{"compound": "ordered Na0.5Li0.5BeP", "space_group": "P-3m1", "method": "PBEsol", "theoretical Eg (direct) [eV]": 1.972}
{"compound": "CsC2N5", "space_group": "C2/c", "system": "(0 0 1) face, 12.0 Å thick layer", "method": "HSE06", "theoretical Eg (direct) [eV]": 5.944}
{"compound": "InSbS", "space_group": "C2/m", "system": "nanosheet, 4L", "method": "rVV10", "theoretical Eg (direct) [eV]": 1.062}
{"compound": "BeHgS2", "space_group": "R3m", "method": "r2SCAN", "theoretical Eg (direct) [eV]": 1.208}
{"compound": "Ac2S2Te", "space_group": "P-3m1", "system": "(10-11) face, 11.1 Å thick layer", "method": "HISS", "theoretical Eg (direct) [eV]": 1.823}
{"compound": "RbCaCl3", "space_group": "R3c", "system": "(11-20) face, 7.5 Å thick layer", "method": "r2SCAN", "theoretical Eg (direct) [eV]": 5.650}
{"compound": "Hg2Zn2S3Te", "space_group": "P3m1", "system": "(11-20) surface, 4.0 Å film", "method": "r2SCAN+D4", "theoretical Eg (direct) [eV]": 2.359}
{"compound": "Ca2Hf3O8", "space_group": "C2/m", "system": "(1 0 0) face, 5.2 Å thick layer", "method": "HSE06", "theoretical Eg (direct) [eV]": 4.591}
{"compound": "Cu2TeCl6", "space_group": "R-3", "system": "nanosheet, 2L", "method": "HSE06+D3", "theoretical Eg (direct) [eV]": 2.960}
{"compound": "ordered In0.8Ga0.2As0.2Sb0.8", "space_group": "R3m", "system": "(11-20) face, 9.0 Å thick layer", "method": "HSEsol", "theoretical Eg (direct) [eV]": 1.262}
{"compound": "Sn2PtS6", "space_group": "C2/m", "method": "r2SCAN+D3(BJ)", "theoretical Eg (direct) [eV]": 1.756}
{"compound": "cubic BaSi2", "system": "(0 0 1) face, 11.7 Å thick layer", "method": "HSE06", "remark": "doubtful: the gap is so narrow that the bands may be crossed or inverted", "theoretical Eg (direct) [eV]": 0.431, "lab value": "BaSi2 (Pnma): smallest direct gap 1.39 eV (film, 500 nm, 295 K, direct absorption edge from photocurrent spectrum)"}
{"compound": "K5AuI4", "space_group": "I4/mmm", "system": "(1 1 0) face, 13.9 Å thick layer", "method": "HSE06", "theoretical Eg (direct) [eV]": 3.747}
{"compound": "PoSbBr", "space_group": "P3m1", "method": "HSE06+D3(BJ)", "theoretical Eg (direct) [eV]": 0.661}
{"compound": "NaCaP", "space_group": "F-43m", "system": "(1 1 0) face, 19.0 Å thick layer", "method": "sX-LDA", "theoretical Eg (direct) [eV]": 1.747}
{"compound": "Ga4BNP4", "space_group": "Cm", "system": "(0 1 0) face, 7.2 Å thick layer", "method": "HSE03", "theoretical Eg (direct) [eV]": 1.716}
{"compound": "Cs2PbBr4", "space_group": "C2/m", "system": "(1 0 0) face, 12.5 Å thick layer", "method": "HSE06", "theoretical Eg (direct) [eV]": 4.081}
{"compound": "ordered Mg0.5Hg0.5Se", "space_group": "Pna2_1", "system": "(1 0 0) face, 7.4 Å thick layer", "method": "HSE06", "theoretical Eg (direct) [eV]": 2.345}
{"compound": "ordered Ga0.5Al0.5BP2", "space_group": "Cm", "system": "(0 1 0) face, 5.2 Å thick layer", "method": "r2SCAN", "remark": "doubtful: the gap is so narrow that the bands may be crossed or inverted", "theoretical Eg (direct) [eV]": 0.031}
{"compound": "BiSbSTe2", "space_group": "Cm", "system": "nanosheet, thickness 1 layer", "method": "HSE06@PBE", "theoretical Eg (direct) [eV]": 1.459}
{"compound": "Pb4SnS2Se3", "space_group": "Cm", "method": "r2SCAN", "theoretical Eg (direct) [eV]": 0.419}
{"compound": "YHBrI", "space_group": "P-3m1", "method": "HSE06+D3", "theoretical Eg (direct) [eV]": 4.282}
{"compound": "ordered Hg0.6Zn0.4Te", "space_group": "C2", "system": "(1 0 0) face, 20.0 Å thick layer", "method": "HISS", "theoretical Eg (direct) [eV]": 1.635}
{"compound": "Cs2ThI6", "system": "(111) film, about 14 Å thick (on the ordered crystal's own axes), with Cl for the outermost I", "method": "HSE06", "theoretical Eg (direct) [eV]": 4.505}